DFT results

DFT-PBEsol gives cubic Li3Bi an orientationally averaged effective hole mass (harmonic average) of 0.216 mₑ, a shear modulus (VRH average) of 23.17 GPa, a polycrystalline Young's modulus (Hill) of 55.19 GPa, a C11 of 41.44 GPa and a C12 of 23.93 GPa.
In experiments on LiCl (Fm-3m), the highest zone-centre phonon is 201 cm⁻¹ (film, far-infrared transmission). DFT-PBEsol predicts that B1 LiCl (remark: doubtful; without LO-TO splitting) has a highest phonon wavenumber at q = 0 (without LO–TO splitting) of 208 cm-1.
WC gives rhombohedral Li8HfO6 (No. 148) a mean atomic volume of 9 Å³/atom.
WC gives orthorhombic ordered W0.5Mo0.5 (No. 65) (-2.4% (001) biaxial strain) a mean atomic volume of 15 Å³/atom.
DFT-PBE gives hexagonal InAlO3 (No. 194) (-1.5% (0001) biaxial strain) an orientationally averaged effective hole mass (harmonic average) of 1.593 mₑ.
DFT-PBEsol predicts that orthorhombic AuCuSnBi (No. 25) (remark: doubtful: it includes the strain energy of another functional's geometry) has a formation energy per atom of 0.0 eV per atom.
PET-OMat-S (machine-learned potential) gives trigonal FeMnNi (No. 156) a mean atomic volume of 11 Å³/atom.
DFT-PBE gives hexagonal TmVB2 (No. 194) an a of 3.503 Å and a unit-cell parameter c of 10.26 Å.
HSE03 gives tetragonal La2RuAlO6 (No. 87) (remark: doubtful: the run may have ended in a false, metastable or unconverged electronic or spin state) a largest local spin magnetic moment μ_spin of 0.608 μ_B.
AM05 gives rhombohedral Bi7Sb (No. 160) a theoretical E_g of 0.0 eV.
CHGNet 0.3.0 (machine-learned potential) predicts that PbBi2SnO6 (P4/mmm) (at 1.5 GPa) has a mean atomic volume of 16 Å³/atom.
DFT-PBE predicts that rhombohedral TlFeO3 (No. 167) (-2% (10-10) biaxial strain) has an electronic density of states near the Fermi level (within about 0.2 eV) of 0.491 states/eV per atom, a spin polarisation near the Fermi level of -47.74 %, a largest local spin magnetic moment μ_spin of 2.684 μ_B, a strain energy per atom of 7.121 meV per atom and an average in-plane stress (tensile positive) of -4.818 GPa.
PET-OMAD-S (machine-learned potential) predicts that orthorhombic Ba2PbTiO6 (No. 25) (under uniaxial strain of -1.2% in the [100] direction) has a mean atomic volume of 14 Å³/atom.
PET-MAD-S 1.6 (machine-learned potential) gives rhombohedral ordered Mg0.5Cd0.5Se (No. 160) (-1% (10-10) biaxial strain) a mean atomic volume of 27 Å³/atom.
MACE-MPA-0 (machine-learned potential) gives rhombohedral Hf2PtNiSn2 (No. 160) (+0.75% (0001) biaxial strain) a strain energy per atom of 1.701 meV per atom and an average in-plane stress (tensile positive) of 1.775 GPa.
DFT-PBEsol gives cubic TiO2 (No. 227) (+2.4% (001) biaxial strain) a strain energy per atom of 5.202 meV per atom and an average in-plane stress (tensile positive) of 1.506 GPa.
When unstrained CsF (Fm-3m) is measured, the band gap is 10.0 eV. HSE06@PBE predicts that rock-salt CsF (Fm-3m) (+4.5% biaxial strain in the (001) plane, other dimensions held) has a theoretical E_g of 7.1 eV.
DFT-r2SCAN gives β-Fe2PO5 a magnetic moment of 0.0 Bohr magnetons per atom.
As measured, SnBr2 (Pnma) has a band gap of 3.4 eV (powder, 300 K, diffuse reflectance). DFT (LDA) predicts that trigonal SnBr2 (No. 164) has a theoretical E_g of 1.7 eV.
DFT-r2SCAN predicts that tetragonal ordered YSc2.5Ga0.5N4 (No. 123) has a mean atomic volume of 12 Å³/atom.
PET-OMat-S (machine-learned potential) predicts that Li3NbS2Te2 (Cmm2) (remark: without LO-TO splitting) has a highest phonon wavenumber at q = 0 (without LO–TO splitting) of 404 cm-1.
DFT-PBE gives trigonal TiWN (No. 156) ([0001] axis strained by +3%, remaining dimensions unchanged) a mean nearest-neighbour (NN) spacing of 2.113 Å, a minimum distance from Ti to its nearest neighbors of 2.096 Å and a maximum distance from Ti to its first-shell neighbors of 2.096 Å.
DFT-PBEsol predicts that hexagonal ordered CuSe0.5Te0.5 (No. 187) (under uniaxial strain of -0.8% in the [0001] direction) (remark: without LO-TO splitting) has a highest phonon wavenumber at q = 0 (without LO–TO splitting) of 194 cm-1.
SevenNet-0 (machine-learned potential) predicts that orthorhombic Nb2RuIrO8 (No. 65) ([010] axis strained by +3%, remaining dimensions unchanged) has a strain energy per atom of 12.01 meV per atom and a uniaxial stress (tension positive) of 10.57 GPa.
HSE06@PBE predicts that a freestanding sheet of ordered In0.75Ga0.25S (lattice parameters set to In3GaSe4 values) (remark: doubtful) has an electron affinity χ of 4.7 eV.
DFT-PBEsol predicts that hexagonal TaW4C5 (No. 187) (+3% (0001) biaxial strain) has a theoretical E_g of 0.0 eV.
DFT-PBEsol predicts that monoclinic ordered Sn0.5Ge0.4Si0.1 (No. 8) (under uniaxial strain of +3% in the [010] direction) has an electronic density of states near the Fermi level (within about 0.2 eV) of 0.093 states/eV per atom, a strain energy per atom of 5.456 meV per atom and a uniaxial stress (tension positive) of 2.101 GPa.
DFT-PBE gives VRuO4 (Cmmm) (+2.4% uniaxial strain along [001]) a theoretical E_g of 0.0 eV.
mBJ predicts that monoclinic La2Lu2N3F3 (No. 6) (+2% (001) biaxial strain) has an average electron effective mass of 1.56 mₑ.
r2SCAN+rVV10 predicts that AlSb (F-43m) (-1.6% uniaxial strain along [110]) has a strain energy per atom of 2.061 meV per atom and a uniaxial stress (tension positive) of -1.401 GPa.
PET-MAD-S 1.6 (machine-learned potential) predicts that trigonal B2PSb (No. 156) (remark: without LO-TO splitting) has a highest phonon wavenumber at q = 0 (without LO–TO splitting) of 773 cm-1.
DFT-PBE gives orthorhombic TaW3O8 (No. 65) a density ρ of 10.31 g/cm³, a mean nearest-neighbour (NN) spacing of 2.007 Å, an a of 7.050 Å, a length of lattice vector b of 7.074 Å, a unit-cell parameter c of 5.558 Å and an average of the 6 shortest interatomic distances from the W site of 2.048 Å.